First-principles data

| crystal | symmetry | system | theory | remark | B_0 [GPa] | experiment |
|---|---|---|---|---|---|---|
| Mn2PdAu | No. 225 | - | r2SCAN+rVV10 | not the ground state | 140 | - |
| ordered In0.5Ga0.5Bi | No. 156 | - | PET-OMat-S (machine-learned potential) | - | 32 | - |
| CaHfPt10 | No. 191 | - | PET-OMat-S (machine-learned potential) | - | 188 | - |
| In3P2As | No. 44 | - | PBEsol | - | 63 | - |
| CoPt3Ge4 | No. 6 | - | SevenNet-l3i5 (machine-learned potential) | - | 141 | - |
| Sn3PtS7Se | No. 160 | - | PET-OMAD-S (machine-learned potential) | - | 38 | - |
| B2 ZrRu | No. 221 | - | r²SCAN | - | 193 | - |
| fluorite-type lanthanum dihydride | - | - | PBE | - | 63 | bulk modulus 66.7 GPa (at room temperature, by high-pressure x-ray diffraction) |
| HfTiSbP | No. 156 | P3m1 order with 25% unlike pairs | SevenNet-l3i5 (machine-learned potential) | - | 117 | - |
| germanium-III | - | - | optB88-vdW | - | 52 | bulk modulus 76 GPa (Ge-III, st12, pressure derivative fixed at 5, compression) |
| BiSbTe3 | No. 11 | - | PBE+D3(BJ) | - | 37 | - |
| YCd4BiO4 | P4/mmm | - | LDA | - | 89 | - |
| rock-salt VC | Fm-3m | - | PET-MAD-S 1.6 (machine-learned potential) | - | 248 | - |
| VRuSi | No. 216 | - | LDA | - | 200 | - |
| AgLi5AlSn | No. 160 | - | PET-OMat-S (machine-learned potential) | - | 36 | - |
| W2MoGeSi5 | No. 8 | - | SevenNet-0 (machine-learned potential) | - | 203 | - |
| ThZr2O6 | No. 162 | - | PBEsol | - | 169 | - |
| fcc copper | - | - | PBEsol | - | 166 | bulk modulus 138 GPa (293 K) |
| MgGeNSb | No. 156 | - | PBE | - | 49 | - |
| Sb2Te2S | No. 160 | - | LDA | - | 49 | - |
| Sn5Si3 | P-43m | - | PET-OMat-S (machine-learned potential) | - | 46 | - |
| ordered Hf0.25Zr0.75O2 | No. 1 | - | SevenNet-l3i5 (machine-learned potential) | - | 180 | - |
| bcc vanadium | - | - | PBEsol | - | 199 | bulk modulus 162 GPa |
| tungsten trioxide | No. 221 | - | PBE | - | 234 | WO3 (P21/c): bulk modulus 27 GPa |